orthorhombic MnPt2Sc (Pmmm, No. 47)
functional: r2SCAN meta-GGA
Vzz(Pt): -11.9 ×10²¹ V/m²
η of the EFG at Pt: 0.13

tetragonal AuPd6Ti (P4/mmm, No. 123)
functional: r2SCAN meta-GGA
Vzz(Au): 2.91 ×10²¹ V/m²
η of the EFG at Au: 0.00

bixbyite In2O3 (Ia-3, No. 206), Al on the In site (Al_In), Wyckoff position 8a at (0, 0, 0), chemical potentials most favourable to the defect
functional: r2SCAN with HSE06 band edges
energy of formation for net charge +2 with the electron chemical potential at the VBM: 0.04 eV
energy of formation for net charge +1 with the electron chemical potential at the VBM: 0.28 eV
energy of formation for net charge 0 with the electron chemical potential at the VBM: 0.82 eV

amorphous Si64La36 oxide
functional: r2SCAN+U with HSE06's shift
remark: a learned potential made the glass
calculated Tauc-plot optical bandgap: 6.397 eV
refractive index at a wavelength of 633 nm: 1.719

monoclinic MgNa2O8P2Sr (C2/c, No. 15), holes
functional: r2SCAN with spin–orbit coupling
remark: The holes are so heavy that they may hop rather than move in bands, which the calculation assumes
maximum power factor divided by relaxation time at 300 K: 12 ×10¹⁰ W/(m K² s)
maximum power factor divided by relaxation time at 600 K: 17 ×10¹⁰ W/(m K² s)

monoclinic Hf3O8Sn (P2, No. 3), Sb on the Sn site (Sb_Sn), at the chemical potential limit most favorable to the defect
functional: r2SCAN with HSE06 band edges
energy of formation for net charge 0 with the electron chemical potential at the VBM: 1.12 eV

triclinic HgI6Tl2U (P1, No. 1)
functional: r2SCAN+U
Vzz(Hg): -1.49 ×10²¹ V/m²
η of the EFG at Hg: 0.99
magnitude of e²qQ/h at the Hg site: 13.9 MHz
frequency of the uppermost Hg NQR line: 8.02 MHz

monoclinic MgO8Zn7 (Cm, No. 8), Co on the Mg site (Co_Mg), at the chemical potential limit most favorable to the defect
functional: r2SCAN with HSE06 band edges
defect formation enthalpy with the Fermi energy at midgap: -0.06 eV

baddeleyite-type NNbO (P21/c, No. 14), interstitial Nb (Nb_i), in equilibrium with the competing phases the host would decompose into
functional: r2SCAN with HSE06 band edges
remark: further charges may be stable
energy of formation for net charge +5 with the electron chemical potential at the VBM: -5.37 eV
energy of formation for net charge +4 with the electron chemical potential at the VBM: -4.19 eV
energy of formation for net charge +3 with the electron chemical potential at the VBM: -2.77 eV
energy of formation for net charge +2 with the electron chemical potential at the VBM: -0.84 eV
energy of formation for net charge +1 with the electron chemical potential at the VBM: 1.12 eV

beta-O5V2, Ti on the vanadium site (Ti_V), position 2e, fractional coordinates 0.2, 0.25, 0.4, with the crystal's decomposition phases as atomic reservoirs
functional: r2SCAN+rVV10 with HSE06 band edges
energy of formation for net charge +2 with the electron chemical potential at the VBM: -0.29 eV

a-Zr4Zn
functional: r2SCAN meta-GGA
remark: a learned potential made the glass
Young's modulus: 61.503 GPa

monoclinic O6PtSbSr2 (C2/m, No. 12)
functional: r2SCAN shifted to the HSE06 gap
linear absorption coefficient (direct transitions, 589 nm): 13 per μm

monoclinic Au2Ba3P4 (C2/m, No. 12)
functional: r2SCAN+rVV10
Vzz(Au): 39.1 ×10²¹ V/m²
η of the EFG at Au: 0.15
magnitude of e²qQ/h at the Au site: 517 MHz
frequency of the uppermost Au NQR line: 260 MHz

tetragonal InMnPtRh (I-4m2, No. 119)
functional: r2SCAN with spin–orbit coupling
Mn orbital moment for magnetization along the c axis: 0.028 Bohr magnetons
In orbital moment for magnetization along the c axis: -0.002 Bohr magnetons
orbital moment per Mn atom (M ∥ a): 0.024 Bohr magnetons
orbital moment per In atom (M ∥ a): 0.001 Bohr magnetons

VNiRhPd (I-4m2)
functional: r2SCAN with spin–orbit coupling
Ni orbital moment for magnetization along the c axis: 0.051 Bohr magnetons
Rh orbital moment for magnetization along the c axis: 0.036 Bohr magnetons
Pd orbital moment for magnetization along the c axis: 0.015 Bohr magnetons

monoclinic SSe3V2 (Pm, No. 6)
functional: r2SCAN with spin–orbit coupling
MAE/V: 0.26 MJ/m³
MCA energy: 0.095 meV per magnetic atom
magnetic anisotropy field HK: 3.0 T
magnetic hardness parameter √(K/(μ₀M_s²)): 2.62
theoretical (BH)_max: 9 kJ/m³

monoclinic Cu3PdPt (C2/m, No. 12)
functional: r2SCAN meta-GGA
η of the EFG at Pd: 0.09
Vzz(Pt): 4.61 ×10²¹ V/m²
η of the EFG at Pt: 0.66

trigonal EuF6LaNa (P3, No. 143)
functional: r2SCAN+U
Curie temperature: 0.46 K
mean-field transition temperature TMF: 0.66 K
Weiss temperature: 0.66 K
magnon bandwidth: 0.085 meV
magnon stiffness: 0.20 meV Å²
exchange constant A: 0.00 pJ/m

orthorhombic CdO4S (Cmcm, No. 63), at 300 kelvin
functional: r2SCAN meta-GGA
median phonon MFP for thermal transport: 8.0 nm
median phonon lifetime (heat-carrying modes): 3.8 ps

tetragonal As2CaRu2 (I4/mmm, No. 139)
functional: r2SCAN meta-GGA
energy of the lowest plasmon mode: 18.54 eV
width of the hyperbolic region: 0.00 eV

tetragonal AuBiPd6 (P4/mmm, No. 123), 197Au Mössbauer spectrum
functional: r2SCAN meta-GGA
quadrupole splitting (QS) at the Au site: -0.21 mm/s
Vzz(Au): -2.00 ×10²¹ V/m²
η of the EFG at Au: 0.00

orthorhombic BaCaMgP2 (Cmc21, No. 36)
functional: HSE06 with spin–orbit coupling
intrinsic charge-carrier density (ni, 600 K): 5.6e+13 cm^-3

orthorhombic PtSn3V12 (Pmmm, No. 47)
functional: r2SCAN meta-GGA
Vzz(Pt): -2.77 ×10²¹ V/m²
η of the EFG at Pt: 0.90

alpha-NaFeO2-type HfN2Sr (R-3m, No. 166), missing Hf atom (V_Hf)
functional: HSE06 hybrid DFT
remark: further charges may be stable
transition level (+4/+2) above Ev: 0.43 eV
transition level (+4/+2) below Ec: 0.76 eV

amorphous Al0.8Ga0.2O1.5 on 4H-SiC
functional: r2SCAN meta-GGA
remark: a learned potential made the glass
volumetric mass density of the gate dielectric: 3.468 g/cm^3
insulator ε∞: 2.853

monoclinic As4CrV2 (C2/m, No. 12)
functional: r2SCAN with spin–orbit coupling
m_orb(V) for M ∥ [0.84 0 1]: -0.013 Bohr magnetons
m_orb(Cr) for M ∥ [0.84 0 1]: -0.014 Bohr magnetons
orbital moment μL of Cr for b-axis magnetisation: -0.013 Bohr magnetons

monoclinic Ag3F7Pd (Cm, No. 8)
functional: r2SCAN meta-GGA
root-mean-square displacement of Ag along one axis at 0 K: 0.049 Å
root-mean-square displacement of Pd along one axis at 0 K: 0.037 Å
root-mean-square displacement of F along one axis at 0 K: 0.072 Å

orthorhombic Ba4Mn2O7 (Cmce, No. 64)
functional: r2SCAN with spin–orbit coupling
MAE/V: 0.077 MJ/m³
MCA energy: 0.051 meV per magnetic atom

monoclinic AlO8Te2V (P21/c, No. 14), lattice parameters and atomic positions from r2SCAN+rVV10
functional: G0W0 from r2SCAN
calculated electronic band gap: 4.47 eV
measured: band gap = 2.9 eV (UV-vis diffuse reflectance)

rhombohedral Ir3La8PTe4 (R-3m, No. 166), 193Ir Mössbauer spectrum
functional: r2SCAN+rVV10
quadrupole splitting (QS) at the Ir site: -1.97 mm/s
Vzz(Ir): -12.7 ×10²¹ V/m²
η of the EFG at Ir: 0.09

bilayer MnS
functional: r2SCAN+rVV10
remark: this method failed a lab check: work of separation
work of separation W_sep: 0.314 J/m^2

orthorhombic FeMn2 (Cmcm, No. 63)
functional: r2SCAN with spin–orbit coupling
Fe orbital moment for magnetization along the c axis: 0.045 Bohr magnetons
m_orb(Fe) for M ∥ [1 0.21 0]: 0.046 Bohr magnetons